## half-Heusler TiNiPb
LDA results
shear modulus (Hill average): 66.60 GPa
Young's modulus (Hill average): 173.6 GPa
elastic constant C11: 248.9 GPa
elastic constant C12: 96.17 GPa
elastic constant C44: 60.79 GPa

## C14H4S12 (P-1), at 2 GPa
CHGNet 0.3.0+D3(BJ) (machine-learned potential) results
remark: without LO-TO splitting
top optical phonon: 3229 cm⁻¹

## tetragonal Mn₂IrCo₂PdGa₂ (P4̄m2), +2.4% biaxial strain in the (001) plane, other dimensions held
r2SCAN results
computed band gap: 0.0 eV

## hexagonal CsSrSb (P6₃/mmc)
r2SCAN results
bulk modulus: 25 GPa

## tetragonal Co₅Pd₄ (I4/mmm)
PET-OMat-S (machine-learned potential) results
lowest optical phonon at the zone centre (negative if imaginary): 98.04 cm⁻¹

## tetragonal Y₂CuZn₄Ga₃ (P4̄m2), +2% biaxial strain in the (100) plane
r2SCAN+SOC results
volume: 18 Å³ per atom

## tetragonal Fe₃Pt₁₂Al (P4/mmm), +1.5% biaxial strain in the (001) plane
HSE06 results
remark: doubtful
volume: 15 Å³ per atom

## rhombohedral In₂S₂Se (R3̄m), on the lattice of Sb2S2Se
r2SCAN+D3(BJ) results
bulk modulus: 21 GPa

## rhombohedral Nb₂Ru₃Sn₂ (R3m), +0.75% shear strain between [1-100] and [11-20]
LAK results
computed smallest direct gap: 1.111 eV

## orthorhombic La₃LuCo₄Sn₂ (Amm2)
BEEF-vdW results
net moment: 0.2 μB per atom

## monoclinic tellurium dioxide (C2/c), +4.5% shear strain between [100] and [010]
r2SCAN+D3(BJ) results
computed smallest direct gap: 3.984 eV
experimental value: unstrained TeO2 (alpha-TeO2 (paratellurite), P41212): smallest direct gap = 3.79 eV (powder, diffuse reflectance spectroscopy)

## AmO2 (Fm-3m), +1.5% biaxial strain in the (001) plane
r2SCAN results
lowest optical phonon at the zone centre (negative if imaginary): 327.0 cm⁻¹

## orthorhombic Nb₅Ir₇ (Pmm2), +3.6% biaxial strain in the (001) plane, other dimensions held
PBEsol results
density of states within about 0.4 eV of the Fermi level: 0.891 states/eV per atom
energy relative to the unstrained cell: 73.63 meV/atom
mean in-plane stress, positive in tension: 19.57 GPa

## rhombohedral Na₄BaAs₂ (R3̄m), +3% biaxial strain in the (10-10) plane
HLE16 results
mean electron mass: 0.18 electron masses

## hexagonal Y₃CuAg₂Mg₃ (P6̄2m)
LDA results
computed band gap: 0.0 eV

## monoclinic TiMo₂S₆ (Cm), +2% biaxial strain in the (100) plane
MS-PBEl results
density of states within about 0.2 eV of the Fermi level: 0.256 states/eV per atom